DFT results

At the RPA@r2SCAN level, rhombohedral CaAl₂SnO₆ in R3, rhombohedral shows an E_f of -2.90 eV per atom.
According to vdW-DF2, SrPt3Si2 in P6/mmm has an E_f of -0.69 eV per atom.
According to MACE-MPA-0 (machine-learned potential), RbLiSO4 in F-43m has an E_f of -2.04 eV per atom.
At the DFT (PBEsol) level, tetragonal Hf₂WIn in P4/mmm, tetragonal shows an E_f of -0.15 eV per atom.
At the HSE06 hybrid DFT level, orthorhombic ZrNbB₄ in Pmma, orthorhombic ((2,2) superlattice) (remark: doubtful: it includes the strain energy of another functional's geometry) shows an E_f of -0.95 eV per atom.
At the DFT-LDA level, B2 RhGa in Pm-3m shows an E_f of -0.71 eV per atom. Measurements on it find a formation enthalpy of -146.4 kJ/mol (powder, high-temperature direct synthesis calorimetry).
According to SevenNet-0 (machine-learned potential), Ca2ZnAsSb in Cmc21 has an E_f of -0.89 eV per atom.
At the DFT (PBEsol) level, monoclinic Cd₃Ga₃Sb₃SeS₂ in Cm, monoclinic (remark: doubtful: it relaxed to a cell whose proportions differ from the given one's by over 8%) shows an E_f of -0.36 eV per atom.
According to r2SCAN meta-GGA, SrPdAuSi2 in I-4m2 has an E_f of -0.64 eV per atom.
At the DFT (PBEsol) level, tetragonal Cs₄OCl₂ in I4/mmm, tetragonal shows an E_f of -1.56 eV per atom.
According to DFT-LDA, tetragonal AgCo₇ in P4/mmm, tetragonal (remark: doubtful: it includes the strain energy of another functional's geometry) has an E_f of 0.20 eV per atom.
According to mBEEF, tetragonal BaMgTl₃ in I4̄m2, tetragonal has an E_f of -0.38 eV per atom.
At the DFT-LDA level, Mo10AlSn in C2/m (remark: doubtful: it includes the strain energy of another functional's geometry) shows an E_f of 0.07 eV per atom.
According to AM05, YRuIrSi2 in I-4m2 has an E_f of -1.06 eV per atom.
At the r2SCAN+SOC level, tetragonal W₄Ru in I4/mmm, tetragonal shows an E_f of 0.18 eV per atom.
According to optB86b-vdW, Au2CdSnS3Se in Cm (remark: doubtful: it includes the strain energy of another functional's geometry) has an E_f of -0.25 eV per atom.